DFT results

crystal & space group & case & theory & remark & result & experiment \\
\hline
eta2-AlCu & C2/m, #12 & [100] axis strained uniaxially by +0.8% & PBEsol & - & volume 13.8 Å³ per atom & unstrained AlCu (C2/m): volume = 14.03 Å³/atom (diffraction) \\
TiCr$_3$Se$_6$ & R3, #146 & - & PBEsol & doubtful: the average over energy may be far from the value at the Fermi level itself, and can even change the other way & density of states within about 0.2 eV of the Fermi level 0.438 states/eV per atom; spin polarisation near the Fermi level -70.26 % & - \\